First-principles data

[evGW0@PBEsol] Sc2InN3 (scandium indium nitride) in P-3m1, uniaxial strain ∥ [0001]: +1%: calculated smallest direct gap = 3.393 eV
[M06-2X] AlBNP in P3m1, under 10 GPa pressure: calculated smallest direct gap = 4.785 eV
[mBJ] dehydroxylated pyrophyllite (Al2Si4O11) in P-1: calculated smallest direct gap = 6.865 eV
[LDA] Al2NP in Pmc21, uniaxial strain ∥ [010]: -4.5%: calculated smallest direct gap = 0.908 eV
[LDA] InPS2Se2 in P1: calculated smallest direct gap = 1.765 eV
[PBEsol] SrPdF6 (strontium palladium fluoride) in R-3: calculated smallest direct gap = 2.253 eV
[B1WC] zinc-blende boron phosphide, uniaxial strain ∥ [110]: -2%: calculated smallest direct gap = 4.083 eV [expt.: BP (F-43m): smallest direct gap 4.25 eV (film, photo- and electroreflectance)]
[LDA] Cd2Mg2SSe3 in Amm2: calculated smallest direct gap = 1.282 eV
[HSE06] CuHgGaTe3 (copper mercury gallium telluride) in Cm: calculated smallest direct gap = 0.504 eV
[LDA] Ba2RhTaO6 in Fm-3m: calculated smallest direct gap = 0.982 eV
[CAM-B3LYP] Mg5SSe4 in I4/mmm, (001) biaxial strain, ε∥ = +1.5%, ε⊥ = 0 (remark: doubtful: the k-mesh, or the interpolation on it, may be too coarse): calculated smallest direct gap = 6.197 eV
[HISS] Ga2InAlP3As in Cm: calculated smallest direct gap = 2.426 eV
[TASK] CaAl2Te4 in I422: calculated smallest direct gap = 2.817 eV
[DD-r²SCANH] bixbyite In2O3 in Ia-3, -1.5% biaxial strain in the (111) plane: calculated smallest direct gap = 3.621 eV [expt.: unstrained In2O3 (cubic, Ia-3): band gap 2.8 eV (direct)]
[LDA] wolframite-type scandium tantalate, uniaxial strain ∥ [010]: -2%: calculated smallest direct gap = 4.087 eV
[HSE06] MgZnSe2 (magnesium zinc selenide) in Pmn21: calculated smallest direct gap = 2.379 eV
[PBEsol0+SOC] Sr2ScTaO6 (strontium scandium tantalum oxide) in I4/m: calculated smallest direct gap = 5.771 eV
[DD-r²SCANH] BZO in R-3: calculated smallest direct gap = 7.041 eV [expt.: BaZrO3 (cubic perovskite, Pm-3m): smallest direct gap 4.89 eV (UV-visible transmittance)]
[r²SCANh] PbSH2 in Cm: calculated smallest direct gap = 3.114 eV
[HSE06] Al2Ga3As2Sb3 in R3m: calculated smallest direct gap = 0.887 eV
[SCAN0] Rb2SeF4Br2 in I4/mmm: calculated smallest direct gap = 3.653 eV
[CAM-B3LYP] cubic zinc telluride, +1.5% axial strain along [111] at fixed cross-section: calculated smallest direct gap = 4.612 eV [expt.: unstrained ZnTe (sphalerite, F-43m): band gap 2.25 eV (at Γ)]
[DD-RSH-CAM] CdBiSbF8 in Cm: calculated smallest direct gap = 8.056 eV
[PBEsol] Sr5SSe4 in I4/mmm, under 3 GPa pressure: calculated smallest direct gap = 1.961 eV